{"compound": "monoclinic Zn2Fr2Te3(010) surface", "space_group": "C2/m, No. 12", "system": "11.2 Å thick film", "method": "PBEsol", "remark": "doubtful: the cell's symmetry or starting geometry may have kept it from a lower structure", "IP [eV]": 4.05}
{"compound": "monoclinic RhCoAs2", "space_group": "P21/m, No. 11", "method": "PET-OMat-S (machine-learned potential)", "formation energy from the elements [eV atom⁻¹]": -0.37}
{"compound": "Ta5Co", "space_group": "C2/m", "system": "(100) surface, 4.8 Å film", "method": "r2SCAN", "remark": "doubtful", "electron work function [eV]": 3.84}
{"compound": "tetragonal AgVZr(110) surface", "space_group": "P4/nmm, No. 129", "system": "8.6 Å thick film", "method": "HSE06", "remark": "doubtful: it includes the strain energy of another functional's geometry", "specific surface energy [J/m2]": 1.68}
{"compound": "C54 TiSi2", "space_group": "Fddd, No. 70", "system": "Mg atom occupying a Ti lattice site, 1/12 substitution", "method": "PBEsol", "substitution energy E_sub [eV]": 3.07}
{"compound": "lonsdaleite (C)", "method": "r2SCAN", "volume [Å³ per atom]": 5.7, "experiment": "volume = 5.56 Å³/atom (diffraction)"}
{"compound": "hexagonal Al3MnY3Ge2", "space_group": "P-62m, No. 189", "system": "neutral Y antisite on the Al site, 27-atom simulation cell", "method": "PBEsol", "remark": "not the ground state; doubtful", "density of states N(E) averaged over approximately EF ± 0.4 eV [states/eV per atom]": 0.514, "degree of spin polarisation around EF [%]": -14.18, "net μ_spin per cell [μ_B]": 1.897, "maximum local spin moment [μ_B]": 2.236}
{"compound": "orthorhombic Ni5Co", "space_group": "Cmmm, No. 65", "method": "PBEsol", "B0 [GPa]": 232}